Within PBE, CsYCdTe$_{3}$ [Cmcm, orthorhombic] is found to have a heat of formation of -1.11 eV atom⁻¹.

Within PBE, C substituting for N (4-fold site) in AlB2N3 [Imm2] (1 in 15) is found to have a ΔE$_{sub}$ of 3.78 eV.

Within LDA, trigonal tellurium [P3$_{1}$21, trigonal] is found to have a calculated E$_{g}$ of 0.15 eV. Experimentally, Te (P3121) has a band gap of 0.33 eV (hexagonal).

Within HSE06@PBE, WMoS$_{3}$Se [Cm, monoclinic] is found to have a calculated smallest direct gap of 2.014 eV.

AlBN$_{2}$(11$\bar{2}$0) surface [R3m, rhombohedral] (5.7 Å film) was studied in MACE-MPA-0 (machine-learned potential), where its γ$_{surf}$ equals 0.46 J/m^2.

ordered Ga$_{0.8}$Al$_{0.2}$As [Cm, monoclinic] was studied in LDA, where its cell length a equals 13.21 angstrom, its b equals 3.986 angstrom and its unit-cell parameter c equals 9.755 angstrom.

InAlPSb [P3m1, trigonal] was studied in PET-OMat-S (machine-learned potential), where its average volume per atom equals 28.0 Å3/atom.

Within r²SCAN, SnMoO$_{5}$ [Pmc2$_{1}$, orthorhombic] is found to have a heat of formation of -1.71 eV atom⁻¹.

Sn$_{2}$GeSeTe$_{2}$ [P3m1, trigonal] was studied in PET-OMat-S (machine-learned potential), where its heat of formation equals -0.26 eV atom⁻¹.

Within LDA, a two-dimensional crystal of BN (boron nitride) [P$\bar{6}$m2, hexagonal] (4 layers) (remark: doubtful) is found to have an electron affinity (EA) of 1.99 eV. Experiment gives BN (cubic, F-43m) an electron affinity of -0.3 eV.

A two-dimensional crystal of BiSbSeTe$_{2}$ [R3m, rhombohedral] (1 layer) was studied in HSEsol (remark: doubtful), where its valence band maximum below the vacuum level equals 6.06 eV.

Within PBEsol, RuCo$_{3}$Si$_{4}$ [R3, rhombohedral] is found to have a highest spin moment of any atom of 0.249 μB.

Within optB86b-vdW, C54 titanium disilicide(010) surface [Fddd, orthorhombic] (10.2 Å film) is found to have a calculated E$_{g}$ of 0.00 eV. As measured, bulk TiSi2 (face-centred orthorhombic, Fddd) has a band gap of 0 eV (a metal, no gap).

In$_{3}$PAs$_{2}$(11$\bar{2}$0) surface [P3m1, trigonal] (4.3 Å film) was studied in PBE, where its calculated smallest direct gap equals 1.634 eV. Experimentally, bulk In3PAs2 (alloy, F-43m) has a band gap of 0.7 eV (0 K, transmission edge and photoluminescence).

LiSiNO(100) surface [Pca2$_{1}$, orthorhombic] (7.9 Å film) was studied in HSE06@PBE, where its valence band maximum below the vacuum level equals 6.97 eV.

The Va$_{S}^{0}$ defect in millerite (nickel(II) sulfide) (30-atom cell, Ni-rich) was studied in SevenNet-l3i5 (machine-learned potential), where its E$_{f}$ equals 0.36 eV.